r2SCAN run on ErPt₃ (Pm3̄m, No. 221) finished: volume = 16.8 Å³/atom; vs measured: volume 16.63 Å³/atom (diffraction)